Within GGA-PBEsol, Au₂GeSe₂Te (Imm2, orthorhombic) is found to have a calculated band gap of 0.00 eV.
CrB₄ (Immm, orthorhombic) (+1.6% [100] uniaxial strain) was studied in AM05, where its calculated band gap equals 0.00 eV.
Within HSE06+D3(BJ), TaNbCSe2 (C2/m) is found to have a calculated band gap of 0.00 eV.
TiP₂O₆F₂ (P-3, trigonal) was studied in HISS, where its calculated band gap equals 5.52 eV.
Within HSE, Sc2ZrCo3 (P4/mmm) is found to have a calculated band gap of 0.00 eV.
Ti₄NiPd (Cmmm, orthorhombic) was studied in GGA-PBEsol, where its calculated band gap equals 0.00 eV.
Ga₂Se₂Te (I4₁md, tetragonal) (-2% [001] uniaxial strain) was studied in HSEsol, where its calculated band gap equals 2.49 eV.
Within optB88-vdW, Ta3Al2 (P4/mbm) is found to have a calculated band gap of 0.00 eV.
Experiment gives unstrained InN (zincblende, F-43m) a band gap of 0.61 eV (direct). zinc-blende InN (+2.4% [111] uniaxial strain, lateral dimensions fixed) was studied in GGA-PBEsol, where its calculated band gap equals 0.00 eV.
In the lab, MnSi (P213) shows a band gap of 0 eV (a metal, no gap). B20 MnSi was studied in TPSS, where its calculated band gap equals 0.00 eV.
As measured, unstrained TiO2 (rutile, P42/mnm) has a band gap of 3.03 eV (direct forbidden). rutile TiO₂ (shear strain of +1.8% between the [110] and [001] directions) was studied in LC-ωPBE, where its calculated band gap equals 8.77 eV.
Within r²SCAN, Cu2Zn3O5 (R3m) (on the lattice of Cd2Zn3O5) is found to have a calculated band gap of 0.00 eV.
Within BLYP, Ag₂SnPbBr₆ (Cm, monoclinic) (biaxially strained by +1% in the (001) plane) is found to have a calculated band gap of 2.44 eV.
In experiments on AgGaSiSe4 (orthorhombic), the band gap is 2.33 eV (300 K). AgGaSiSe₄ (I-4, tetragonal) was studied in WC, where its calculated band gap equals 1.44 eV.
Within HISS+SOC, Cu2VTeS3 (Cm) is found to have a calculated band gap of 0.00 eV.
Te₂SbAsI₂ (Pm, monoclinic) was studied in HSE06+D3(BJ), where its calculated band gap equals 1.10 eV.
In₂ScAlAs₄ (R3m, rhombohedral) was studied in HSE, where its calculated band gap equals 1.44 eV.
Within HSE, BaZnIn2Ge (Imm2) is found to have a calculated band gap of 0.00 eV.
Within GW (G0W0@HSE06), LiHfPtIn (F-43m, cubic) is found to have a calculated band gap of 1.58 eV.
Within SG4, MgCdCuInSe4 (Cm) is found to have a calculated band gap of 0.00 eV.
In the lab, unstrained HfO2 (monoclinic, P21/c) shows a band gap of 6.0 eV (approximate). monoclinic HfO₂ (P2₁/c, monoclinic) (biaxially strained by +2% in the (010) plane) was studied in DD-PBE0, where its calculated band gap equals 6.11 eV.
Experimentally, RuTe2 (Pa-3) at ambient pressure has a band gap of 0.39 eV (single crystal, optical absorption). pyrite-type RuTe₂ (pressurized to 1 GPa) was studied in HSE, where its calculated band gap equals 0.72 eV.
Experiment gives unstrained PbSe (cubic, Fm-3m) a band gap of 0.27 eV (300 K). Within LDA+SOC, B1 PbSe (biaxially strained by -1% in the (110) plane) is found to have a calculated band gap of 0.00 eV.
Mg4NiZn3 (P4/mmm) was studied in DFT-LDA, where its calculated band gap equals 0.00 eV.